γ-FeO(OH) (Cmc21): theory against experiment

Formation energy. Calculations give -1.446 eV/atom with r2SCAN+rVV10, -1.413 eV/atom with r2SCAN, -1.463 eV/atom with r2SCAN+U+rVV10, -1.463 eV/atom with r2SCAN+U and -1.135 eV/atom with PBE. Experiment gives -549.6 kJ/mol, or -1.424 eV per atom (formation enthalpy, at 298 K, by acid-solution calorimetry).

Volume. Calculations give 9.35 Å³/atom with r2SCAN+U, 9.1 Å³/atom with r2SCAN+rVV10, 9.21 Å³/atom with r2SCAN+U+rVV10, 9.4 Å³/atom with PBE and 9.24 Å³/atom with r2SCAN. Experiment gives 9.32 Å³/atom (diffraction).

Density. Calculations give 3.92 g/cm³ with PBE, 4.01 g/cm³ with r2SCAN+U+rVV10, 3.95 g/cm³ with r2SCAN+U, 3.99 g/cm³ with r2SCAN and 4.05 g/cm³ with r2SCAN+rVV10. Experiment gives 3.961 g/cm³ (lepidocrocite, X-ray) and 3.96 g/cm³ (lepidocrocite, γ, calculated from X-ray cell).